Computed values

LaMo<sub>3</sub>N<sub>5</sub> [P1, no. 1] was studied in r2SCAN meta-GGA, where its density equals 7.40 g/cm³, its energy above competing phases equals 14 meV/atom, its cohesive energy equals 5.86 eV/atom and its states at Fermi level equals 0.17 per eV per atom.
LaYRhAl<sub>4</sub>Si<sub>2</sub> [P4/nmm, no. 129] was studied in r2SCAN meta-GGA, where its formation energy equals -0.77 eV/atom.
Within HSE06+D3, Tl<sub>8</sub>In<sub>6</sub>Se<sub>11</sub> [Cm, no. 8] is found to have a theoretical least direct gap of 1.35 eV, a theoretical band gap with spin-orbit coupling of 1.21 eV, a density of 7.20 g/cm³ and an energy above competing phases of 40 meV/atom.
Within r2SCAN+rVV10, Th<sub>3</sub>BiSb<sub>3</sub> [R3c, no. 161] is found to have a density of 9.90 g/cm³, an energy above competing phases of 1 meV/atom and a cohesive energy of 5.28 eV/atom.
Mo3Mn [P4/nmm] was studied in r2SCAN meta-GGA, where its bulk modulus equals 200 GPa.
Within r2SCAN+rVV10, Ni<sub>2</sub>GeTe<sub>5</sub> [P-3m1, no. 164] is found to have a density of 7.19 g/cm³, an energy above competing phases of 8 meV/atom, a cohesive energy of 3.49 eV/atom and a states at Fermi level of 0.44 per eV per atom.
Within HSE06+D3, H2O [Cmc21] is found to have a volume of 10.0 Å³/atom. Measurements on it find a volume of 10.72 Å³/atom (diffraction).
Li<sub>2</sub>Y<sub>2</sub>Ge<sub>2</sub>Mo<sub>9</sub>O<sub>24</sub> [R3m, no. 160] was studied in r2SCAN+rVV10, where its bulk modulus equals 90 GPa.
ZnGaAlO4 [P4122] was studied in r2SCAN meta-GGA, where its volume equals 9.8 Å³/atom.
ordered TiGe<sub>0.5</sub>Si<sub>0.5</sub> [Amm2, no. 38] was studied in r2SCAN meta-GGA, where its net magnetic moment equals 0.00 μB/atom.
Within r2SCAN meta-GGA, CrIrSi<sub>2</sub> [P2<sub>1</sub>/c, no. 14] is found to have a net magnetic moment of 0.00 μB/atom.
InMoO<sub>6</sub> [C2/m, no. 12] was studied in r2SCAN+rVV10 (remark: the magnetic order is undecided), where its net magnetic moment equals 0.06 μB/atom.